Computed values

With HSE06 hybrid DFT, we obtain for Hf₂BTe (R-3m, No. 166) a calculated band gap E_g of 0.0 eV.
Calculations on Ti4Al3 (I4/mmm) with rSCAN yield a calculated band gap E_g of 0.0 eV.
Calculations on ZnCsSbBr₆ (P312, No. 149) with DD-r²SCANH yield a calculated band gap E_g of 4.8 eV.
Calculations on BaSr3Li3AgAs4 (Cm) with r2SCAN meta-GGA yield a calculated band gap E_g of 1.1 eV.
In the lab, AgGaO2 (R-3m) shows a band gap of 2.5 eV (3-layer polytype, powder, diffuse reflectance). Calculations on delafossite silver gallium oxide (R-3m, No. 166) with HSE06 hybrid DFT yield a calculated band gap E_g of 2.0 eV.
With GW (G0W0@HSE06), we obtain for AlGa₃P₂Sb₂ (Cmm2, No. 35) a calculated band gap E_g of 1.1 eV.
With WC, we obtain for Re3Sn (Pm-3n) a calculated band gap E_g of 0.0 eV.
Measurements on unstrained BN (phase not stated) find a band gap of 6.4 eV (300 K, indirect). With DD-r²SCANH, we obtain for w-BN (P63mc) (-3% uniaxial strain along [11-20]) a calculated band gap E_g of 7.1 eV.
With HSE06+D3(BJ), we obtain for AsSeCl (P6₃mc, No. 186) a calculated band gap E_g of 1.7 eV.
When unstrained GaSe (R3m) is measured, the band gap is 2.1 eV (Photoluminescence). Calculations on 3R-gallium selenide (applied [11-20]–[1-100] shear of +3%) with GW (G0W0@r²SCAN) yield a calculated band gap E_g of 2.1 eV.
Calculations on Au₂CuAsS₄ (I-42m, No. 121) with r²SCAN+SOC yield a calculated band gap E_g of 0.0 eV.
Calculations on Au3VSSe3 (R3m) (on the lattice of Ag3VSSe3) with DD-r²SCANH yield a calculated band gap E_g of 1.1 eV.
Calculations on YAlPAs (Cc) with TM yield a calculated band gap E_g of 0.0 eV.
Calculations on CsICl2 (R-3m) with HSE06 hybrid DFT yield a calculated band gap E_g of 3.5 eV.
Calculations on PtTiGe (P-6m2, No. 187) with HISS+SOC yield a calculated band gap E_g of 0.0 eV.
Calculations on ordered Mo₀.₅W₁.₅O₃ (R3, No. 146) with HSE06 hybrid DFT yield a calculated band gap E_g of 0.0 eV.
With HSE03, we obtain for HgCu₂SiSSe₃ (Cm, No. 8) a calculated band gap E_g of 1.0 eV.
Calculations on AlGaSc₂N₄ (P4/mmm, No. 123) with LAK yield a calculated band gap E_g of 1.2 eV.
With PBEsol+DMFT, we obtain for Pd₃V (R-3m, No. 166) a calculated band gap E_g of 0.0 eV.
Calculations on Mg₂Cs₂Si₂O₇ (P-31m, No. 162) with TM yield a calculated band gap E_g of 4.5 eV.
Calculations on YCsSe₂ (P-3m1, No. 164) with M06 yield a calculated band gap E_g of 3.5 eV.
Calculations on K2ZrO3 (Cmmm) with MS2 yield a calculated band gap E_g of 2.6 eV.
Calculations on Y₄BNS₂ (P2/m, No. 10) with DFT (PBEsol) yield a calculated band gap E_g of 0.0 eV.
Calculations on WCo (Pm-3m, No. 221) with HSE12s (remark: not the ground state) yield a calculated band gap E_g of 0.0 eV.